BeS2Zn (space group P-4m2)
functional: GW (G0W0 from PBE)
calculated band gap: 4.27 eV

half-Heusler ZrPtGe (space group F-43m), on the lattice of TiPtGe
functional: HSE06
calculated band gap: 2.01 eV

BeCl2 (beryllium dichloride) (space group P3121)
functional: B3LYP
calculated band gap: 8.49 eV

AlCTa3 (space group Pm-3m)
functional: rev-vdW-DF2
calculated band gap: 0.00 eV

AgBr4K3 (space group Pm-3m)
functional: HSE06@PBE
calculated band gap: 2.75 eV

CuAlO2 (space group P63/mmc), on the lattice of CuGaO2
functional: WC
calculated band gap: 1.64 eV

LiBaF3 (space group Pm-3m), +3% uniaxial strain along [001]
functional: LDA
calculated band gap: 6.40 eV
lab value: unstrained LiBaF3 (Pm-3m): band gap = 9.8 eV

HfZrN2 (space group P4/mmm)
functional: LAK
calculated band gap: 0.00 eV

B1 calcium sulphide, +1.5% biaxial strain in the (001) plane, other dimensions held
functional: GW (G0W0 from PBE)
calculated band gap: 4.12 eV
lab value: unstrained CaS (Fm-3m): band gap = 4.4 eV (indirect)

pyrite-type magnesium ditelluride
functional: HSE06@PBE
calculated band gap: 1.68 eV

trigonal yttrium oxide fluoride
functional: HSE06@PBE
calculated band gap: 6.84 eV
lab value: band gap = 7.2 eV (powder)

LuRu2Si2 (space group I4/mmm)
functional: r2SCAN
calculated band gap: 0.00 eV